Within DFT (PBEsol), AlGaPAs [No. 156] is found to have an electron effective mass of 0.32 m_e. lead zirconate titanate 50/50 [No. 99] was studied in DFT (PBE), where its density equals 7.564 g/cm³, its mean distance to the nearest neighbour equals 2.044 Å, its lattice constant a equals 5.665 Å and its mean distance from the Zr site to its 6 nearest neighbours equals 2.144 Å. wurtzite magnesium telluride (at 6 GPa) was studied in PET-MAD-S 1.6 (machine-learned potential), where its volume equals 29.6 Å³/atom. Measurements on MgTe (P63mc) at ambient pressure find a volume of 33.00 Å³/atom (diffraction). Within PET-OMAD-S (machine-learned potential), VTiC<sub>2</sub> [No. 166] is found to have a volume of 9.2 Å³/atom. Within PBE+D3(BJ), VWSe<sub>4</sub> [No. 187] (-2.25% uniaxial strain along [1-100]) is found to have a volume of 19.3 Å³/atom. Na3LiCl3I [R3m] was studied in SevenNet-l3i5+D3(BJ) (machine-learned potential), where its volume equals 22.8 Å³/atom. Within r2SCAN meta-GGA, Ti<sub>2</sub>PbSrO<sub>6</sub> [No. 123] is found to have a volume of 12.1 Å³/atom. 1T-platinum ditelluride was studied in PBE+D3(BJ), where its density of states within about 0.2 eV of the Fermi level equals 0.417 states/eV per atom, its mean Fermi velocity equals 5.872 10⁵ m/s, its Drude plasma energy (mean over directions) equals 4.987 eV, its Drude plasma energy (in the basal plane) equals 5.182 eV, its Drude plasma energy (along c) equals 4.574 eV and its resistivity times mean free path, ρλ (mean over directions) equals 15.49 10⁻¹⁶ Ω m². Experimentally, it has a plasma energy of 3.43 eV (in the basal plane, 10 K, Drude-Lorentz fit to infrared conductivity) and a plasma energy of 3.43 eV (in the basal plane, at 10 K, from infrared reflectivity, on a single crystal). Sn<sub>2</sub>CdAu [No. 187] (P-6m2 order with 75% unlike pairs) was studied in DFT (PBE), where its density equals 8.744 g/cm³, its mean distance to the nearest neighbour equals 2.897 Å, its lattice constant a equals 4.537 Å and its lattice constant c equals 23.30 Å. PbGeAs<sub>2</sub> [No. 160] was studied in SevenNet-l3i5 (machine-learned potential) (remark: doubtful: it includes the strain energy of another functional's geometry), where its formation energy equals 0.03 eV/atom. Within DFT (PBEsol), PdCoSi<sub>2</sub> [No. 4] is found to have a density of states within about 0.2 eV of the Fermi level of 0.445 states/eV per atom. ordered Sc<sub>0.8</sub>Al<sub>0.2</sub>N [No. 166] was studied in DFT (PBE) (remark: doubtful: it includes the strain energy of another functional's geometry), where its formation energy equals -1.73 eV/atom. CdI2-type stannic selenide (at 8 GPa) was studied in PET-OMat-S+D3(BJ) (machine-learned potential) (remark: without LO-TO splitting), where its highest zone-center phonon equals 240 cm-1. Within LAK, Hf<sub>2</sub>Mg<sub>3</sub>O<sub>7</sub> [No. 36] (remark: doubtful: it includes the strain energy of another functional's geometry) is found to have a formation energy of -3.39 eV/atom. Ta<sub>3</sub>Zr<sub>2</sub>C<sub>2</sub>N<sub>3</sub> [No. 107] was studied in DFT (PBE), where its density of states within about 0.2 eV of the Fermi level equals 0.338 states/eV per atom. ZnCd<sub>2</sub>Te<sub>3</sub> [No. 8] (-0.5% uniaxial strain along [001]) was studied in DFT (PBE), where its calculated smallest direct gap equals 0.615 eV.